Ag2 Hg1 Mg3 Y3 in No. 38 | r²SCAN | energy of formation -0.18 eV per atom
Hf1 Pt2 Te6 in No. 12 | PBE+D3(BJ) | energy of formation -0.44 eV per atom
As1 B6 N5 in No. 187 | rev-vdW-DF2 | energy of formation -0.16 eV per atom
ordered Sc₀.₅In₀.₅N in No. 156 | r²SCAN | energy of formation -1.04 eV per atom
S4 Se4 Ti1 W3 in No. 187 | PBE+D3(BJ) | energy of formation -0.82 eV per atom
Al1 As2 In6 P5 in No. 107 | PET-OMAD-S (machine-learned potential) | energy of formation -0.06 eV per atom
indium monoantimonide in No. 123 | MACE-MPA-0 (machine-learned potential) | energy of formation 0.08 eV per atom [observed: InSb (F-43m): formation enthalpy = -30.5 kJ/mol, or -0.158 eV/atom]
BaCaZr2O6 in P4/mmm, started as P4/mmm (form 1) | PBEsol | energy of formation -3.31 eV per atom
C5 Ge3 Hf4 Pb4 in No. 156 | vdW-DF-C09 (remark: doubtful: it includes the strain energy of another functional's geometry) | energy of formation 0.66 eV per atom
TiNiIn in Amm2 | SCAN (remark: doubtful: it includes the strain energy of another functional's geometry) | energy of formation -0.20 eV per atom
Li2 O4 Pb1 Pd1 in No. 119 | PBE | energy of formation -1.12 eV per atom
Al1 Cu1 S1 Se1 in No. 25 | PET-MAD-S 1.6 (machine-learned potential) | energy of formation -0.86 eV per atom
Ag1 Al2 Co2 in No. 139 | PBE | energy of formation -0.20 eV per atom
B6 In1 P7 in No. 42 | PBE+D3 | energy of formation 0.11 eV per atom
BaSrSb in Imm2 | LDA (remark: doubtful: it includes the strain energy of another functional's geometry) | energy of formation -0.95 eV per atom
CaPdCoP2 in I-4m2 | PBE | energy of formation -0.76 eV per atom
disodium sulfate-V | SevenNet-0+D3(BJ) (machine-learned potential) | energy of formation -1.95 eV per atom [observed: formation enthalpy = -1388 kJ/mol, or -2.055 eV/atom (powder, 298.15 K, evaluated calorimetric data)]
GaAlN2 in P3m1 | LDA (remark: doubtful: it includes the strain energy of another functional's geometry) | energy of formation -1.19 eV per atom
Co1 Cr2 Ga1 in No. 225 | PBE | energy of formation 0.15 eV per atom
As2 Co2 Ti1 Zr1 in No. 115 | LDA | energy of formation -0.93 eV per atom
Ag1 As1 S1 in No. 62 | WC | energy of formation -0.05 eV per atom
barium metastannate in No. 155 | PBE | energy of formation -1.95 eV per atom
barium monogermanide in No. 63 | revPBE | energy of formation -0.70 eV per atom
Bi2 Ge1 Te4 in No. 119 | MACE-MPA-0 (machine-learned potential) | energy of formation -0.11 eV per atom [observed: Bi2 Ge1 Te4 (R-3m): formation enthalpy = -114 kJ/mol, or -0.169 eV/atom]